Simulation summary

We ran r2SCAN meta-GGA on Ta3W3N4 (P4mm) (uniaxially strained by -1% along [110]) and found that its a-axis lattice constant is 3.017 Å, its lattice parameter c is 12.77 Å, its crystal density is 16.43 g cm⁻³, its average nearest-neighbour interatomic distance is 2.172 Å, its minimum first-shell coordination distance d_min of N is 2.150 Å and its largest N–ligand distance in the first coordination shell is 2.301 Å.
We ran MACE-MPA-0 (machine-learned potential) on Ba3ZrRu2O9 (P4/mmm) and found that its E_f is -2.36 eV atom⁻¹.
We ran PBE0 on GeTiO3 (Pm-3m) and found that its theoretical minimum direct band gap is 3.865 eV.
When In2GaAlO6 (R3) (-1.6% biaxial strain in the (0001) plane) is calculated with DFT (PBE), the a-axis lattice constant is 5.206 Å, the lattice parameter c is 14.13 Å, the crystal density is 6.345 g cm⁻³, the average nearest-neighbour interatomic distance is 1.981 Å, the minimum first-shell coordination distance d_min of Al is 1.931 Å and the largest Al–ligand distance in the first coordination shell is 1.977 Å.
When Zr2HfN3 (P-3m1) is calculated with MACE-MPA-0 (machine-learned potential), the E_f is -1.78 eV atom⁻¹.
When CoRuAl (F-43m) (same cell size and shape as CoCuAl) is calculated with LAK, the magnetic moment is 0.91 μB per atom.
When elpasolite Cs2LiLaCl6 is calculated with DFT (PBE), the lowest optical phonon frequency at Γ (imaginary shown as negative) is 16.28 cm^-1 and the one-third of the trace of the high-frequency dielectric tensor is 2.836.
When AlF3 (Pm-3m) (+2% biaxial strain in the (001) plane) is calculated with WC (remark: doubtful), the m_h* (harmonic average over directions) is 2.342 m0.
We ran HSE06+D3(BJ) on InAlPAs (R3m) (+2.25% shear strain between [1-100] and [0001]) and found that its theoretical bandgap energy is 1.38 eV.
We ran DFT (PBEsol) on a 2D slab of NbOBrI (+1.5% equibiaxial in-plane strain) and found that its E_vac − E_CBM is 4.70 eV.
We ran PET-MAD-S 1.6 (machine-learned potential) on In2BAlN4 (I-4) ((001)-plane biaxial strain: +1%) and found that its average volume per atom is 11.2 Å^3/atom.
When Nb2Ti3N5 (I4/mmm) is calculated with MACE-MPA-0 (machine-learned potential), the average volume per atom is 10.1 Å^3/atom.
We ran DFT (PBEsol) on BaSrHfTaO6 (F-43m) and found that its DOS near E_F (about ±0.2 eV) is 0.202 states/eV per atom.
We ran DFT (PBE) on YSc2In2N5 (Imm2) (+0.5% uniaxial strain along [100]) and found that its electron effective mass is 0.28 m0.
When MnFeCo2Ni4 (C2/m) is calculated with PET-OMat-S (machine-learned potential), the bulk modulus K is 183 GPa.
We ran MS2 on PdGe (P63/mmc) (remark: doubtful: it includes the strain energy of another functional's geometry) and found that its E_f is -0.11 eV atom⁻¹.
When SnCSi6 (P-42m) ((001)-plane biaxial strain: -1.5%) is calculated with GFN1-xTB (tight binding), the average volume per atom is 19.5 Å^3/atom.
When NbMoSe4 (P-6m2) is calculated with rev-vdW-DF2, the a-axis lattice constant is 3.377 Å, the lattice parameter c is 12.93 Å, the crystal density is 6.566 g cm⁻³, the average nearest-neighbour interatomic distance is 2.572 Å, the minimum first-shell coordination distance d_min of Nb is 2.592 Å and the largest Nb–ligand distance in the first coordination shell is 2.592 Å.
When Pb2MoO5 (C2/m) (+3% axial strain along [100] at fixed cross-section) is calculated with HSE06@PBE, the theoretical bandgap energy is 4.00 eV. When unstrained Pb2MoO5 (C2/m) is measured, the band gap is 4.25 eV (single crystal, optical absorption edge).
We ran DFT-LDA on alpha-ZrNCl (Pmmn) and found that its average volume per atom is 18.6 Å^3/atom. In the lab, ZrNCl (R-3m) shows a volume of 17.29 Å³/atom (diffraction).
When Fe5Co4Ni (P4/mmm) is calculated with EAM (force field) (remark: without LO-TO splitting), the highest Γ-point phonon frequency is 286 cm^-1.
We ran GFN1-xTB (tight binding) on Al2PAs (F-43m) and found that its bulk modulus K is 69 GPa.
When Ni5Ge3 (C2/c) ((100)-plane biaxial strain: -3%) is calculated with LAK, the average volume per atom is 12.3 Å^3/atom.
When D03 Fe3Ga (Fm-3m) is calculated with MACE-MPA-0 (machine-learned potential), the lowest optical phonon frequency at Γ (imaginary shown as negative) is 194.8 cm^-1.
We ran DFT (PBE) on rutile (TiO2) (+2.4% (110) biaxial strain, out-of-plane dimension fixed) (remark: doubtful) and found that its electron effective mass is 0.94 m0. As measured, unstrained TiO2 (anatase, I41/amd) has an electron mass of 1 m_e (smallest effective mass, slightly oxygen-deficient).
We ran DFT (PBEsol) on Al6N5P (P3m1) ((0001)-plane biaxial strain: -2%) and found that its a-axis lattice constant is 3.140 Å, its lattice parameter c is 16.12 Å, its crystal density is 3.173 g cm⁻³, its average nearest-neighbour interatomic distance is 1.929 Å, its minimum first-shell coordination distance d_min of Al is 1.898 Å and its largest Al–ligand distance in the first coordination shell is 1.906 Å.
When Ni2WMoO8 (C2/m) is calculated with r2SCAN meta-GGA, the maximum atom-resolved spin moment is 1.690 μ_B.
When YInGeSiO7 (P1) ((001)-plane biaxial strain: +1%) is calculated with DFT (PBE), the strain energy is 1.360 meV/atom and the half-trace of the in-plane stress tensor (compression negative) is 1.836 GPa.
When Ba2SrZr3O9 (Amm2) is calculated with rigid-ion Morse (force field) (remark: doubtful), the bulk modulus K is 181 GPa.
When PtFeCo (I4mm) is calculated with vdW-DF, the magnetic moment is 1.62 μB per atom.
We ran r2SCAN meta-GGA on YMn2NbO6 (P21/c) and found that its magnetic moment is 0.00 μB per atom.
When HfNbN2 (P4/mmm) (uniaxially strained by +2% along [100]) is calculated with DFT (PBEsol) (remark: doubtful), the strain energy is 3.577 meV/atom.